{"formula": "Ge2IrNi6RuSi6", "sg": "R3, rhombohedral", "xc": "SevenNet-l3i5 (machine-learned potential)", "elastic Debye temperature θD [K]": 295.2}
{"formula": "Sc4As3S", "sg": "Cmmm", "case": "neutral As interstitial, 32-atom cell", "xc": "optB88-vdW", "DOS within ~0.4 eV of EF [states/eV per atom]": 0.261}
{"formula": "CSi2Sn3", "sg": "Cm, monoclinic", "xc": "r²SCAN", "mean Sn NN distance [Å]": 2.417}
{"formula": "AgC4N3", "sg": "Ima2, orthorhombic", "case": "sheet, thickness of 2 layers", "xc": "rVV10", "E_vac − E_VBM [eV]": 6.03}
{"formula": "CaLa2P(11-20) surface", "sg": "R-3m, rhombohedral", "case": "8.0 Å thick layer", "xc": "r²SCAN+SOC", "E_surf [J m-2]": 0.79}
{"formula": "Pd2AsSe", "sg": "P21/c", "case": "(001) surface, 11.4 Å film", "xc": "HSE", "work function Φ [eV]": 5.09}
{"formula": "Cl6KMgSb", "sg": "P312, trigonal", "xc": "PBEsol+D3(BJ)", "remark": "doubtful: it relaxed to a cell whose proportions differ from the given one's by over 8%", "VRH shear modulus G [GPa]": 6.76, "aggregate Young's modulus Y (VRH) [GPa]": 18.82, "elastic stiffness constant C11 [GPa]": 46.73, "elastic stiffness constant C12 [GPa]": 33.53, "elastic stiffness constant C13 [GPa]": 21.13, "elastic stiffness constant C33 [GPa]": 30.95}
{"formula": "pyrochlore Ir2La2O7", "case": "substitutional chlorine impurity at the oxygen site (next to 4 La), 1 out of 28", "xc": "HSE", "DOS within ~0.4 eV of EF [states/eV per atom]": 0.273}
{"formula": "ordered Sn0.1Si0.9", "sg": "I-4, tetragonal", "case": "neutral silicon self-interstitial, Sn-rich case, periodic cell with 30 atoms", "xc": "MS1", "remark": "doubtful: it includes the strain energy of another functional's geometry", "defect formation enthalpy ΔHf [eV]": 4.65}
{"formula": "IrSi3U", "sg": "I4mm, tetragonal", "experiment": "a = 4.172, c = 9.96 Å (tetragonal BaNiSn3-type, powder X-ray diffraction)", "xc": "GGA-PBEsol", "lattice constant a [Å]": 4.121, "c-axis length [Å]": 9.693}
{"formula": "CaBe2Ge2-type Pd2Sb2Sr(1 0 0) surface", "case": "9.3 Å thick layer", "xc": "HSEsol", "work function Φ [eV]": 4.09}
{"formula": "Ag2I6Tc", "sg": "R-3, rhombohedral", "xc": "r²SCAN+rVV10", "DOS within ~0.4 eV of EF [states/eV per atom]": 0.834}
{"formula": "InKO2(11-20) surface", "sg": "P63/mmc, hexagonal", "case": "6.6 Å thick layer", "xc": "HISS", "remark": "doubtful: it includes the strain energy of another functional's geometry", "E_surf [J m-2]": 0.87}
{"formula": "AgAl6CuNi2(11-20) surface", "sg": "P3m1, trigonal", "case": "8.2 Å thick layer", "xc": "MACE-MPA-0 (machine-learned potential)", "E_surf [J m-2]": 1.16}
{"formula": "Ag2KPSe4(1 0 0) surface", "sg": "I-42m, tetragonal", "case": "13.7 Å thick layer", "xc": "GGA-PBEsol", "E_vac − E_VBM [eV]": 4.52}
{"formula": "Zr2Rh2Au", "sg": "P4/mbm", "case": "(100) surface, 11.0 Å film", "xc": "GGA-PBEsol", "remark": "doubtful: the cells may differ in a second way, such as a distortion that only some of them made, so their differences needn't come from the stated change", "work function Φ [eV]": 3.79}